DFT results

Fe₃Ni (space group Fm-3m) / GGA-PBEsol / K0: 207 GPa
NbO₅Ta (space group Pmc2₁) / MACE-MPA-0 (machine-learned potential) (remark: doubtful: it relaxed to a cell whose proportions differ from the given one's by over 8%) / K0: 36 GPa
Ba₂Cl₂F₄I₂PbSr (space group Pm) / SevenNet-l3i5+D3(BJ) (machine-learned potential) / K0: 34 GPa
anatase O₂Ti / MACE-MPA-0 (machine-learned potential) / K0: 176 GPa; vs measured: bulk modulus = 178 GPa (powder, high-pressure X-ray diffraction)
CdMnO₇V₂ (space group C2) / GGA-PBE / K0: 81 GPa
ordered Mg₀.₅Zn₀.₅Sn₀.₅Ge₀.₅N₂ (space group P1) / PET-OMat-S (machine-learned potential) / K0: 134 GPa
BiLi₂Mg (space group P4/mmm) / PET-OMat-S (machine-learned potential) / K0: 31 GPa
Al₄GaInP₆ (space group C222) / GGA-PBEsol / K0: 83 GPa
ordered Mg₀.₅Zn₀.₅Hf₂N₃I (space group I4/mmm) / PET-OMat-S (machine-learned potential) / K0: 112 GPa
Al₃Zn₂ (space group Immm) / PET-MAD-S 1.6 (machine-learned potential) / K0: 67 GPa
Cs2AgInCl6 double perovskite (space group Fm-3m) / LDA / K0: 40 GPa
ordered Sn₀.₆₂₅Ge₀.₁₂₅Si₀.₂₅ (space group Cm) / SevenNet-l3i5 (machine-learned potential) / K0: 48 GPa
Zn8La4C4AsP3 (space group I4mm) / MACE-MPA-0 (machine-learned potential) / K0: 86 GPa
cubic O₃SrTi / PBEsol+U / K0: 176 GPa; vs measured: bulk modulus = 174 GPa (cubic perovskite, adiabatic)
O₃PbSr (space group Imma) / GGA-PBEsol / K0: 117 GPa
Al₄As₄Ga₂PSb (space group C222) / GGA-PBE / K0: 64 GPa